First-principles data

Calculations on Ga₂SiSe (I4̄2d, #122) with r2SCAN meta-GGA yield a formation energy of -0.31 eV/atom.
With r2SCAN meta-GGA, we obtain for LiZnCl₃ (Cmc2₁, #36) a K_0 of 13 GPa.
Calculations on CaCdBi₂ (I4/mmm, #139) with r2SCAN meta-GGA yield a formation energy of -0.50 eV/atom.
When CdTe (P63mc) is measured, the density is 5.9 g/cm³ (wurtzite, 300 K). When CdTe (P63mc) is measured, the band gap is 1.47 eV (film, UV-Vis absorption). With HSE06+D3, we obtain for wurtzite CdTe (P6₃mc, #186) a calculated direct gap E_g^dir of 1.72 eV, a calculated energy gap including spin-orbit interaction of 1.42 eV, a D_calc of 5.95 g/cm³ and a ΔE vs. competing phases of 5 meV per atom.
With r2SCAN meta-GGA, we obtain for Y₅HfN₆ (131) (C2/m, #12) an electron work function of 1.82 eV.
With r2SCAN meta-GGA, we obtain for Hf₂N (111) (Pnnm, #58) an electron work function of 4.01 eV.
With r2SCAN meta-GGA, we obtain for the (11-26) surface of SrCa6O(PO4)4 (R-3m) a surface energy σ of 0.92 J m⁻².
With HSE06 hybrid DFT, we obtain for Ba₁₇GaCr₁₂S₃₆ (P1, #1) a calculated bandgap energy of 1.25 eV.